DFT results

crystal; space group; case; method; volume [Å³ per atom]; observed
Ag3PS4; Pmn21; -3.6% uniaxial strain along [010]; DFT-PBEsol; 20.5; unstrained Ag3PS4 (Pmn21): volume = 21.32 Å³/atom (diffraction)
PbAl2BaO6; R-3, No. 148; -; DFT-PBEsol; 14.8; -
SiNH6F; R3m, No. 160; under an applied pressure of 2 GPa; HSE06+D3; 9.2; -
ZnMgSe2; P-6m2, No. 187; -; PET-MAD-S 1.6+D3(BJ) (machine-learned potential); 23.0; -
AlCrTi4N2; P-6m2, No. 187; -; DFT-PBEsol; 12.5; -
Al4Ni2PtIr; R-3m, No. 166; -; DFT-r2SCAN; 13.0; -
elemental silicon; I4/mmm, No. 139; -; DFT-r2SCAN; 14.2; Si (Fd-3m): volume = 20.02 Å³/atom (298 K, diffraction)
ZrMgSe2; P63/mmc, No. 194; -; SOGGA11; 20.3; -
MoWO6; P3m1, No. 156; ordered P3m1 structure with 67% unlike-atom pairs; PET-OMAD-S (machine-learned potential); 14.0; -
C8H6Te2; P21/c, No. 14; under an applied pressure of 1.5 GPa; rVV10; 12.2; -
CsBe4As3; P4/mmm; -1.5% uniaxial strain along [001]; DFT-PBEsol; 18.1; -
Hf2CN4; P-3m1, No. 164; biaxially strained by +2% in the (0001) plane; DFT-HSE06; 12.6; -
AlPt2Ca2; Immm, No. 71; -0.75% axial strain in the [001] direction; DFT-PBEsol; 20.8; -
Al2CaSb2; R-3m, No. 166; -; N12; 27.3; -
BaMgAu; P-62m; +3% uniaxial strain along [11-20]; DFT-PBEsol; 28.2; -
C15 Ni2Y; -; -; DFT-r2SCAN; 15.1; volume = 15.04 Å³/atom (diffraction)
Ba5As2OSe; P4/mmm; -; DFT-PBEsol; 33.4; -
RhPd3La4; Cm, No. 8; chemically ordered, Cc; PET-MAD-S 1.6 (machine-learned potential); 24.6; -
NiAs-type scandium monotelluride; -; -; LAK; 26.8; -
monostrontium ruthenate; P63mc, No. 186; -; MACE-MPA-0 (machine-learned potential); 14.1; SrRuO3 (Pnma): volume = 12.08 Å³/atom (diffraction)
LiRu2Mn; R-3m, No. 166; under an applied pressure of 3 GPa; DFT-PBEsol; 11.7; -
SnCd2PbS4; Pmmm, No. 47; -; DFT-r2SCAN; 22.9; -
V3Cr; P4/nmm, No. 129; -; HISS+SOC; 12.5; -
Sn2AuNi3; P63/mmc, No. 194; biaxially strained by -0.75% in the (0001) plane; DFT-r2SCAN; 16.3; -